Simulation summary

We ran PET-OMat-S (machine-learned potential) on orthorhombic CuCo (Pmmn, No. 59) (remark: without LO-TO splitting) and found that its maximum zone-center phonon frequency (no LO-TO splitting) is 266 cm-1. We ran r2SCAN on hexagonal Ca2SSe (P-6m2, No. 187) (remark: without LO-TO splitting) and found that its maximum zone-center phonon frequency (no LO-TO splitting) is 230 cm-1. When trigonal Zn3S2Se (P3m1, No. 156) (+3.6% biaxial strain in the (0001) plane) is calculated with PBEsol (remark: without LO-TO splitting), the maximum zone-center phonon frequency (no LO-TO splitting) is 324 cm-1. When Hg2AsCl (P3m1) is calculated with MACE-MPA-0 (machine-learned potential) (remark: without LO-TO splitting), the maximum zone-center phonon frequency (no LO-TO splitting) is 186 cm-1. When B2 RhY (Pm-3m, No. 221) is calculated with PET-OMat-S (machine-learned potential) (remark: without LO-TO splitting), the maximum zone-center phonon frequency (no LO-TO splitting) is 136 cm-1. When cubic CsPbF3 (Pm-3m) (+2% biaxial strain in the (001) plane, other dimensions held) is calculated with LDA (remark: without LO-TO splitting), the maximum zone-center phonon frequency (no LO-TO splitting) is 237 cm-1. We ran LDA on cubic GaCu3 (Pm-3m, No. 221) (on the lattice of Ni3Ga) (remark: without LO-TO splitting) and found that its maximum zone-center phonon frequency (no LO-TO splitting) is 296 cm-1. When Si0.5Ge0.5 (diamond-type random alloy, Fd-3m) is measured, the highest zone-centre phonon is 490 cm⁻¹ (film, 300 K, Raman scattering). We ran PET-MAD-S 1.6 (machine-learned potential) on orthorhombic SiGe (Pmm2, No. 25) (+3% biaxial strain in the (001) plane) (remark: without LO-TO splitting) and found that its maximum zone-center phonon frequency (no LO-TO splitting) is 456 cm-1. We ran SevenNet-0 (machine-learned potential) on FeCoPdIr (Pmmm) (remark: without LO-TO splitting) and found that its maximum zone-center phonon frequency (no LO-TO splitting) is 192 cm-1. When L12 Pt3Ga (Pm-3m) is calculated with PBEsol (remark: without LO-TO splitting), the maximum zone-center phonon frequency (no LO-TO splitting) is 198 cm-1. When trigonal AlIn2As2Sb (P3m1, No. 156) (at 2 GPa) is calculated with PBE (remark: without LO-TO splitting), the maximum zone-center phonon frequency (no LO-TO splitting) is 344 cm-1. When In4GaSb2As3 (R3m) is calculated with PET-MAD-S 1.6 (machine-learned potential) (remark: without LO-TO splitting), the maximum zone-center phonon frequency (no LO-TO splitting) is 228 cm-1. When LaNi3B2 (P6/mmm) is calculated with MACE-MPA-0 (machine-learned potential) (remark: without LO-TO splitting), the maximum zone-center phonon frequency (no LO-TO splitting) is 494 cm-1. When delta-TiN is calculated with PBE (remark: without LO-TO splitting), the maximum zone-center phonon frequency (no LO-TO splitting) is 508 cm-1. When tetragonal Sn2CaSrO6 (P4/mmm, No. 123) is calculated with SevenNet-0 (machine-learned potential) (remark: without LO-TO splitting), the maximum zone-center phonon frequency (no LO-TO splitting) is 746 cm-1. As measured, unstrained ZrBaO3 (cubic perovskite, Pm-3m) has a highest zone-centre phonon of 516 cm⁻¹ (single crystal, infrared reflectivity with Kramers-Kronig analysis). We ran LDA on cubic ZrBaO3 (-1.5% biaxial strain in the (001) plane) (remark: without LO-TO splitting) and found that its maximum zone-center phonon frequency (no LO-TO splitting) is 577 cm-1.